Calculations on La2Ni2Ga3Al (Amm2) (+1.5% biaxial strain in the (010) plane) with DFT (PBEsol) yield a lattice constant a of 4.241 Å, a lattice constant b of 4.197 Å, a lattice constant c of 17.80 Å, a density of 6.618 g/cm³, a mean distance to the nearest neighbour of 2.638 Å and a shortest distance from La to its first shell of neighbours of 3.210 Å.
With SevenNet-l3i5 (machine-learned potential), we obtain for Ca2In3As3 (P4mm) (+0.5% uniaxial strain along [110]) a volume of 26 Å³/atom.
With GLLB-SC, we obtain for 3C-carborundum (F-43m) (+3% [001]/[110] shear strain) a calculated smallest direct gap of 5.321 eV. When unstrained SiC (3C, F-43m) is measured, the smallest direct gap is 6.0 eV (298 K).
With PET-OMat-S (machine-learned potential), we obtain for YFe6Ga6 (Immm) a volume of 14 Å³/atom.
Calculations on trichromium silicide (Cr3Si) (Pm-3n) with DFT (PBEsol) yield a density of states within about 0.2 eV of the Fermi level of 0.666 states/eV per atom.
With optB88-vdW, we obtain for silicon(IV) sulfide (SiS2) (I-42d) (at the lattice parameters of GeS2) (remark: doubtful: it relaxed to a cell whose proportions differ from the given one's by over 8%; without LO-TO splitting) a top optical phonon of 497 cm-1. Experiment gives unstrained SiS2 (bulk chain structure of edge-sharing tetrahedra, Ibam) a highest zone-centre phonon of 630 cm⁻¹ (Raman).
Calculations on ordered WS0.25Se1.75 (P3m1) (-3% uniaxial deformation along [11-20], cell otherwise fixed) with HSE06@PBE yield a calculated band gap of 1.1 eV.
Calculations on ordered Na0.5Li2.5P (P3m1) ((0001) in-plane biaxial strain of +2%) with PET-OMAD-S (machine-learned potential) yield a volume of 16 Å³/atom.
Calculations on ordered Sn0.25Ge0.25Si0.5O2 (Pmmm) ((001) in-plane biaxial strain of +2%) with PBE0@PBE yield a calculated band gap of 4.2 eV.
Calculations on TiMoSe4 (P-6m2) (+2% uniaxial strain along [0001], other dimensions held) with PBE+D3(BJ) yield a mean distance to the nearest neighbour of 2.542 Å, a shortest distance from Ti to its first shell of neighbours of 2.541 Å and a longest distance from Ti to its first shell of neighbours of 2.541 Å.
Calculations on gray arsenic with r2SCAN+rVV10 yield a bulk modulus of 44 GPa. Measurements on it find a bulk modulus of 41.2 GPa (single crystal, single-crystal X-ray diffraction in helium at room temperature).
Calculations on Ga2AlSbAs2 (P3m1) ([11-20] axis strained uniaxially by -2%) with PET-OMat-S+D3(BJ) (machine-learned potential) yield a volume of 25 Å³/atom.